Simulation summary

[PET-MAD-S 1.6 (machine-learned potential)] N6Nb4TaZr (space group No. 156), -1.5% biaxial strain parallel to (0001): volume = 10.6 Å³/atom
[optB88-vdW] CoPt2Ni (space group Cm): volume = 13.5 Å³/atom
[GGA-PBE] NbSi8Ti2V (space group No. 25): volume = 14.2 Å³/atom
[RPBE] Rb (rubidium) (space group No. 229), [001] axis strained uniaxially by +1%: volume = 100.6 Å³/atom; vs experiment: unstrained Rb (Im-3m): volume 88.56 Å³/atom (90 K, diffraction)
[SevenNet-l3i5 (machine-learned potential)] Cu4Pt (space group No. 71): volume = 12.6 Å³/atom
[vdW-DF-C09] HfPtSe4 (space group No. 12): volume = 22.6 Å³/atom
[PET-OMat-S (machine-learned potential)] FeSb (iron monoantimonide) (space group No. 63): volume = 17.5 Å³/atom
[DFT-LDA] B1 lanthanum monosulfide: volume = 24.0 Å³/atom; vs experiment: volume 24.24 Å³/atom (diffraction)